Comparing methods with experiment: bulk modulus

AlH3 (R-3c). Calculations give 38.3 GPa with r2SCAN, 30.91 GPa with PET-OMat-S+D3(BJ) (machine-learned potential), 39.7 GPa with LDA, 27.59 GPa with PBE and 38.37 GPa with PBEsol. Measurements give 40 GPa, 47.9 GPa (298 K, DAC XRD compression) and 45.3 GPa (powder, synchrotron X-ray diffraction in a diamond anvil cell to about 50 GPa).

CaMn2Bi2 (P-3m1). Calculations give 42 GPa with r2SCAN and 43.6 GPa with r2SCAN+rVV10. Measurements give 38.6 GPa (trigonal La2O3-type, single crystal, 296 K, single-crystal XRD compression curve).

realgar (As4S4). Calculations give 14 GPa with r2SCAN+rVV10. Measurements give 8.1 GPa (energy-dispersive X-ray diffraction) and 10.5 GPa (single crystal, hydrostatic single-crystal X-ray diffraction to 5.4 GPa).

tetragonal AgGaS2. Calculations give 79.3 GPa with LDA, 68.5 GPa with AM05, 71.6 GPa with r2SCAN+D3, 68 GPa with r2SCAN and 60.6 GPa with PBE. Experiment gives 67 GPa (chalcopyrite), 66.8 GPa, 60 GPa (isothermal, static compression) and 72.2 GPa (average of published measurements).